formula & symmetry & case & experiment & functional & remark & volume [Å³/atom] \\
\hline
orthorhombic ScAlN2 & Pmc21 & uniaxial strain ∥ [010]: +1.5% & - & PET-MAD-S 1.6 (machine-learned potential) & doubtful: it relaxed to a cell whose proportions differ from the given one's by over 8% & 12.2 \\
tetragonal Hf2GeN4 & I-42d & uniaxial strain ∥ [001]: +2.4% & - & r²SCAN+D3(BJ)-ATM+SOC & - & 12.8 \\
rhombohedral GeSnSSe & R-3m & - & - & PET-MAD-S 1.6 (machine-learned potential) & - & 23.6 \\
orthorhombic CdZn2Se3 & Imm2 & P = 2 GPa & - & DFT (LDA) & - & 22.8 \\
tetragonal Pt2Cu & I4/mmm & - & - & BEEF-vdW & - & 14.8 \\
triclinic PdSe2Br2Cl4 & P-1 & P = 6 GPa & - & HSE06+D3 & - & 22.7 \\
orthorhombic LaCuGaAl2 & Imm2 & - & - & DFT-PBEsol & - & 18.9 \\
K3TeO3F3 & R3 & - & - & SevenNet-l3i5 (machine-learned potential) & - & 18.1 \\
half-Heusler TiIrSb & F-43m & P = 2 GPa & - & DFT-HSE06 & - & 18.8 \\
tetragonal PbSe2 & I4/mcm & P = 0.5 GPa & - & LAK & - & 28.7 \\
monoclinic BaSr3Mg2As4 & Cm & uniaxial strain ∥ [001]: +0.75% & - & DFT-PBEsol & - & 29.1 \\
triclinic CsTaOBrCl3 & P1 & - & - & vdW-DF3-opt1 & - & 26.3 \\
trigonal ZnPb2Se3 & P-3m1 & - & - & SevenNet-l3i5 (machine-learned potential) & - & 26.1 \\
ScAs3Se4Te2 & Cm & - & - & rVV10 & - & 26.9 \\
trigonal NbMo7C4 & P3m1 & - & - & PET-MAD-S 1.6 (machine-learned potential) & - & 12.7 \\
CaO & - & ε_biax = -1.6% in the (111) plane & unstrained CaO (Fm-3m): volume = 13.95 Å³/atom (298 K, diffraction) & rigid-ion Morse (force field) & - & 13.4 \\
Sr2Ir2GaSi & P4mm & - & - & DFT-r2SCAN & - & 23.3 \\
InGaSTe & P-3m1 & - & - & r²SCAN+D3(BJ) & - & 28.1 \\
hexagonal NiSnO2 & P63/mmc & - & - & DFT-HSE06 & not the ground state & 12.7 \\
hexagonal Ti6SeO5 & P-62m & ε_biax = +1% in the (10-10) plane & - & CHGNet 0.3.0 (machine-learned potential) & - & 11.1 \\
tetragonal ZrNiGe2 & P4/nmm & - & - & DFT-HSE06 & - & 16.1 \\
La2Ni2I & P-6m2 & - & - & MACE-MPA-0 (machine-learned potential) & - & 26.7 \\
monoclinic LaHgHfAs3 & P21/m & - & - & DFT-r2SCAN & - & 23.5 \\
trigonal MgCd3SeTe3 & P3m1 & - & - & DFT-r2SCAN & - & 33.3 \\